Computed values

## NbNi2Te2 (space group Pnma, #62)
r²SCAN+rVV10 results
cell volume per atom: 19.9 Å³/atom

## Mo3As5Te2 (space group I4/mmm, #139)
r²SCAN+rVV10 results
cell volume per atom: 18.8 Å³/atom

## NiAs-type MgSe (space group P63/mmc)
DFT (r2SCAN) results
cell volume per atom: 20.4 Å³/atom

## CoCu2In3 (space group Cmmm, #65)
DFT (r2SCAN) results
cell volume per atom: 17.9 Å³/atom

## Y2ScSi2 (space group Immm, #71)
DFT (r2SCAN) results
cell volume per atom: 22.5 Å³/atom

## orthorhombic Cu2GeSe3
DFT (r2SCAN) results
cell volume per atom: 21.6 Å³/atom
expt.: Cu2GeSe3 (Cc): volume = 21.48 Å³/atom (293 K, diffraction)

## Sc16Ge11Te (space group P-4, #81)
DFT (r2SCAN) results
cell volume per atom: 20.4 Å³/atom

## Li2MgHf2N4 (space group R-3m, #166)
DFT (r2SCAN) results
cell volume per atom: 10.5 Å³/atom

## Ni12Pd4B (space group Cmcm, #63)
DFT (r2SCAN) results
cell volume per atom: 11.4 Å³/atom

## α-La2WO6
hybrid DFT (HSE06) results
cell volume per atom: 15.0 Å³/atom
expt.: volume = 15.04 Å³/atom (298 K, diffraction)

## SrMg11Ni24O36 (space group Cmmm, #65)
r²SCAN+U results
cell volume per atom: 9.4 Å³/atom

## AlReO4 (space group P2/c, #13)
DFT (r2SCAN) results
cell volume per atom: 9.5 Å³/atom

## Mg6Zn8Ti9O32 (space group R-3m, #166)
r²SCANh results
cell volume per atom: 10.7 Å³/atom

## NaFe2(AsO4)(SO4)2 (space group P-1, #2)
r²SCAN+rVV10 results
cell volume per atom: 12.7 Å³/atom

## MgCdZn2Se4 (space group I-4, #82)
r²SCAN+rVV10 results
cell volume per atom: 24.7 Å³/atom

## Li2Ag4Mg3Cd3F18 (space group P4/mbm, #127)
r²SCAN+rVV10 results
cell volume per atom: 11.8 Å³/atom